Simulation summary

- Rh3BSn (I4/mcm), (100) surface, 8.6 Å film: r2SCAN+SOC DOS near EF (about ±0.2 eV) 0.442 states/eV per atom
- Ca2In2Bi3, (001) film, about 10 Å thick ({0001} on the underlying hexagonal axes): DFT (LDA) DOS near EF (about ±0.2 eV) 0.481 states/eV per atom
- intermetallic Nb5In2 (C2/m), (100) facet, 9.9 Å film: HISS DOS near EF (about ±0.2 eV) 0.652 states/eV per atom
- intermetallic CaSc4Ga5 (P4/mmm), (110) facet, 9.5 Å film: DFT-HSE06 DOS near EF (about ±0.2 eV) 0.376 states/eV per atom
- Sc3As2Se (Immm): DFT-HSE06 DOS near EF (about ±0.2 eV) 0.253 states/eV per atom
- NbMo8 (I4/mmm), (110) surface, 20.0 Å film: MGGAC DOS near EF (about ±0.2 eV) 0.644 states/eV per atom
- intermetallic Ti4VPd3 (P4/mmm), (110) facet, 6.1 Å film: DFT-r2SCAN (remark: doubtful: the average over energy may be far from the value at the Fermi level itself, and can even change the other way) DOS near EF (about ±0.2 eV) 1.158 states/eV per atom
- Co4PtNi4 (I4/mmm): DFT-PBEsol DOS near EF (about ±0.2 eV) 0.954 states/eV per atom, degree of spin polarisation around EF -62.06 %, G_Hill 114.7 GPa, Hill Young's modulus EH 296.9 GPa, elastic stiffness coefficient c11 427.6 GPa, elastic stiffness coefficient c12 105.2 GPa
- intermetallic Ag2CuSn (Pmmn), (100) facet, 9.2 Å film: DFT-r2SCAN (remark: doubtful) DOS near EF (about ±0.2 eV) 0.299 states/eV per atom
- Nb2Co3Sn, (10-10) film, about 9 Å thick (on the ordered crystal's own axes), with Ni for the outermost Co: HSE03+SOC DOS near EF (about ±0.2 eV) 0.676 states/eV per atom
- Sn2MnTe4 (C2/m), (100) surface, 20.3 Å film: DFT-r2SCAN DOS near EF (about ±0.2 eV) 0.451 states/eV per atom, degree of spin polarisation around EF 11.89 %, largest single-site spin moment (m_max) 4.028 μB
- Ba2Sr2Zn, (001) film, about 13 Å thick (on the ordered crystal's own axes), with Eu for the outermost Sr: PBEsol+U+SOC DOS near EF (about ±0.2 eV) 1.424 states/eV per atom, largest single-site spin moment (m_max) 6.809 μB, largest orbital moment magnitude on any atom 0.015 μB
- NbMo4SSe9 (Cm), sheet, 1 layer: rVV10 DOS near EF (about ±0.2 eV) 0.502 states/eV per atom
- vanadium chromium gallium selenide V2Cr2GaSe8 (Imm2), (110) facet, 5.0 Å film: r2SCAN+rVV10 DOS near EF (about ±0.2 eV) 0.282 states/eV per atom, degree of spin polarisation around EF 100 %, largest single-site spin moment (m_max) 3.032 μB
- erbium titanium germanide ErTiGe (P4/nmm): HISS DOS near EF (about ±0.2 eV) 1.125 states/eV per atom, degree of spin polarisation around EF -89.42 %, largest single-site spin moment (m_max) 2.312 μB; vs expt.: ordered moment = 8.6 μB (for Er, give or take 0.2, at 2 K, by neutron diffraction, on a powder)
- intermetallic TiCoNi4Al4 (Cm), (010) facet, 8.1 Å film: mBEEF DOS near EF (about ±0.2 eV) 0.596 states/eV per atom